Q: What does DFT-PBEsol give for RbZnLuBr6 (P312) (remark: without LO-TO splitting)?
A: The highest zone-center phonon is 184 cm-1.

As measured, unstrained Au2BaO4 (I41/a) has a volume of 15.14 Å³/atom (diffraction).
Task: estimate the r2SCAN+D3(BJ)-ATM result for tetragonal Au2BaO4 (I4_1/a) (uniaxial strain ε = +2.4% along [001]).
Answer: volume 15.3 Å³/atom

Task: estimate the DFT-PBEsol result for rhombohedral PdSr (R-3m).
Answer: density of states within about 0.2 eV of the Fermi level 0.823 states/eV per atom

Q: What does DFT-PBEsol give for hexagonal Al3Sc4 (P6/mmm)?
A: The volume is 19.8 Å³/atom.